First-principles data

face-centered cubic rhodium | GGA-PBE | bulk modulus: 258 GPa; vs experimental value: bulk modulus 267 GPa (fcc, 300 K)
Nb2AsP [P-6m2, #187] | r²SCAN | bulk modulus: 180 GPa
PdRh [P4/mmm, #123] | GGA-PBEsol | bulk modulus: 249 GPa; vs experimental value: Rh0.5Pd0.5 (fcc solid solution, Fm-3m): bulk modulus 223 GPa (300 K, synchrotron XRD in diamond anvil cell)
ScInGaN3 [P3m1] | GGA-PBE | bulk modulus: 191 GPa